First-principles data

- GeAs (germanium arsenide) (space group P6_3/mmc): HSE06+D3 calculated band gap 0.0 eV [experiment: GeAs (monoclinic layered, C2/m): band gap 0.8 eV (single crystal, 77 K, scanning tunnelling spectroscopy)]
- MgBeTe2 (space group I-42d): HSE06 calculated band gap 2.9 eV
- MgCdTe2 (space group R3m): G0W0 with spin-orbit coupling calculated band gap 2.4 eV
- K2SiN2 (space group Ibam): HSE06 calculated band gap 3.2 eV
- MgAl2WN4 (space group P6_3/mmc): HSE06 calculated band gap 1.5 eV
- Be3Al2Th3O12 (space group Ia-3d): HSE06 calculated band gap 4.5 eV
- Li3CaLaAu2Te2 (space group P4/nmm): r2SCAN calculated band gap 0.0 eV
- V2I5Br (space group Pmmn): HSE06 calculated band gap 1.1 eV